Computed values

anatase TiO2 [I41/amd] | GFN1-xTB (tight binding) | atomic volume 10.2 Å^3/atom; vs experiment: volume = 11.36 Å³/atom (diffraction)
antifluorite disodium selenide, (001) plane strained biaxially by +2% | DFT (PBEsol) | bulk elastic modulus 22 GPa